formula	symmetry	case	method	remark	result	measured
Heusler MgNi2In	-	biaxially strained by -0.75% in the (001) plane	AM05	-	volume 14 Å³/atom	-
ZrSn3S6Te2	Cm	-	PET-OMAD-S (machine-learned potential)	-	lowest optical phonon at the zone centre (negative if imaginary) 37.21 cm⁻¹	-
ferroelectric LiNbO3	R3c	-	LDA	-	volume 10 Å³/atom	volume = 10.55 Å³/atom (diffraction)
zincblende MoN	-	-	r2SCAN	-	density of states within about 0.2 eV of the Fermi level 1.008 states/eV per atom; mean Fermi velocity 3.971 10⁵ m/s	-
MnFeTi2O6	R3, rhombohedral	at 4.5 GPa	HSE06	-	largest spin moment on one atom 3.904 μB	-
Sr2InMnO5	Ima2, orthorhombic	-	r2SCAN	-	calculated gap between filled and empty bands at the mesh's k-points, which can be wider than the band gap (0 if under 0.1 eV) 0.96 eV	-
K4GeCS6	P-62m, hexagonal	-	PBE+D3(BJ)	doubtful: it includes the strain energy of another functional's geometry	formation energy -0.8 eV/atom	-
Fe2Si5	P4/mmm, tetragonal	biaxially strained by -3% in the (001) plane	PET-OMAD-S (machine-learned potential)	-	volume 12 Å³/atom	-